Computed values

| Compound | Space group | Functional | Result | experiment |
|---|---|---|---|---|
| eta-phase (Nb₃Ni₂Si) | - | r²SCAN | shear elastic modulus 64 GPa; elastic modulus (E) 174 GPa | - |
| Gd₃InO₆ | Ia3̄, cubic | derived from displacements and Berry phases for the dielectric response (r2SCAN+rVV10) | frequency of the softest polar mode 286 cm^-1 | - |
| Rb2Mo3O10 | C2/c | r2SCANh | magnetic moment 0.00 μ_B/atom | - |
| thallium indium disulfide-III | P6₃/mmc, hexagonal | HSE | calculated smallest direct gap 2.01 eV | TlInS2 (monoclinic layered, C2/c): smallest direct gap 2.28 eV (300 K, optical measurements) |
| Na₃WN₃ | Cc, monoclinic | r²SCAN | formation energy from the elements -0.61 eV/atom | formation enthalpy -358.7 kJ/mol (high-temperature calorimetry) |
| Sc₃Mg₄Al | Immm, orthorhombic | r2SCAN, from the optical spectrum | ωp,intra 3.32 eV | - |
| CoPbGe | F-43m | r²SCAN | bulk modulus K 69 GPa | - |
| Ag2CdSiSeS3 | Cm | r2SCAN+rVV10 | theoretical density 4.87 g/cc; energy relative to competing phases 27 meV per atom; cohesive energy per atom 3.56 eV/atom | - |
| NaGe₃SbTe₅ | R3m, rhombohedral | r2SCAN+rVV10 | κL along the highest-κ direction at 300 K (r2SCAN, BTE) 1.27 W m-1 K-1 | - |
| YPdZn | P6̄2m, hexagonal | r²SCAN | minimum over directions of the phonon-limited resistivity ρ at 300 K (r2SCAN, with SOC correction if any) 37.74 μΩ·cm | - |
| ScCo₆Ge₆ | P6/mmm, hexagonal | r²SCAN | atomic volume 12.8 Å^3/atom | - |
| La₃BiO(100) surface | Pm3̄m, cubic | r2SCAN+rVV10 | surface energy σ 0.84 J m-2 | - |